Simulation summary

Formula  Space group  System  Method  Remark  Highest-frequency Γ mode without LO–TO splitting [1/cm]  lab value
CdHgSSe  P3m1  -1% biaxial strain in the (0001) plane  optB88-vdW  without LO-TO splitting  244  -
tetragonal Pt1 S1  P4$_2$/mmc, No. 131  (001) biaxial strain, ε$_∥$ = +1.5%, ε$_⊥$ = 0  GGA-PBEsol  without LO-TO splitting  458  -
orthorhombic Ba2 Fe1 O6 Sn1  Pmmm, No. 47  -  PET-OMat-S (machine-learned potential)  doubtful; without LO-TO splitting  621  -
orthorhombic Ni1 Si1  Pmmn, No. 59  uniaxial strain ∥ [010]: -1.2%  PET-OMat-S (machine-learned potential)  without LO-TO splitting  411  Ni1 Si1 (Pnma): highest zone-centre phonon 398 cm⁻¹ (film, Raman scattering at room temperature)
monoclinic C2 Ge3 Si4 Sn1  Cm, No. 8  -  PET-OMat-S (machine-learned potential)  without LO-TO splitting  706  -
tetragonal I6 K1 Na2 Sb1  P4/m, No. 83  -  PET-MAD-S 1.6 (machine-learned potential)  without LO-TO splitting  242  -
Tl6TaNbO8  Amm2  -  MACE-MPA-0 (machine-learned potential)  without LO-TO splitting  776  -
Ni2AgInBi  P3m1  -  SevenNet-0 (machine-learned potential)  without LO-TO splitting  169  -
wurtzite MgSe  -  -  GGA-PBE  without LO-TO splitting  282  -
monoclinic Fe1 Mn1 Pd3 Pt3  P2/m, No. 10  -  MACE-MPA-0 (machine-learned potential)  without LO-TO splitting  204  -
RuAl  P213  -  PET-MAD-S 1.6 (machine-learned potential)  without LO-TO splitting  399  -
S1 Se1 Sn1  -  sheet, both in-plane lattice constants changed by -1.6%  PET-MAD-S 1.6 (machine-learned potential)  without LO-TO splitting  342  -
RhPtPb4  I422  -  PET-OMAD-S (machine-learned potential)  without LO-TO splitting  143  -
L10 TiGa  P4/mmm, No. 123  -  PET-MAD-S 1.6 (machine-learned potential)  without LO-TO splitting  269  -
cubic Al1 Lu1 Pd1 Zn1  F$\bar{4}$3m, No. 216  -  GGA-PBE  without LO-TO splitting  203  -
3C-AlN  -  -  GGA-PBE  without LO-TO splitting  643  AlN (F-43m): highest zone-centre phonon 646 cm⁻¹ (film, infrared spectroscopic ellipsometry)